crystal  symmetry  theory  enthalpy of formation [eV atom⁻¹]  measured
Th₅Sn₃ intermetallic  P6₃/mcm  r²SCAN  -0.6  formation enthalpy -510 kJ/mol (give or take 0.021, by direct synthesis calorimetry)
LiAgSiS3  C2221  r2SCAN+rVV10  -0.8  -
C1 O2 Zr6  P3̄1m  r²SCAN  -1.5  -
Cu1 Dy4 Na3 O32 Pd24  R3  r²SCAN  -1.2  -
Bi17 Gd1 S1 Se18 Te17  Cm  r2SCAN+rVV10  -0.3  -
Al17 As35 Ga18 Ge2  P1  r²SCAN  -0.5  -
C1 Hf2 N1  Fd3̄m  r²SCAN  -1.6  -
palladium rhodium telluride (Pd₅RhTe₄)  C2  GGA-PBEsol  -0.4  -